With r²SCAN, we obtain for Ag2F5 (P-1, No. 2) a calculated E_g^dir of 0.53 eV.
With r²SCAN, we obtain for Sr3WO6 (P21/c) a calculated E_g^dir of 3.68 eV and a calculated fundamental gap including spin–orbit effects of 3.46 eV.
With r²SCAN, we obtain for NaV3(PO4)3 (Ima2, No. 46) a calculated E_g^dir of 0.14 eV.
Calculations on manganese(II) phosphate (P21/c, No. 14) with r2SCAN+U yield a calculated E_g^dir of 3.84 eV.
With r²SCAN, we obtain for calcium orthoborate (R-3c, No. 167) a calculated E_g^dir of 5.68 eV.
Calculations on Cu2HfTe2Se (C2/m, No. 12) with r²SCAN yield a calculated E_g^dir of 0.66 eV and a calculated fundamental gap including spin–orbit effects of 0.39 eV.
Calculations on Mg3CdTe4 (P-43m) with r2SCAN+rVV10 yield a calculated E_g^dir of 2.41 eV and a calculated fundamental gap including spin–orbit effects of 2.15 eV. Measurements on Mg3CdTe4 (alloy, F-43m) find a band gap of 2.8 eV (film).
Calculations on celestine (strontium sulfate) with r²SCAN yield a calculated E_g^dir of 7.05 eV.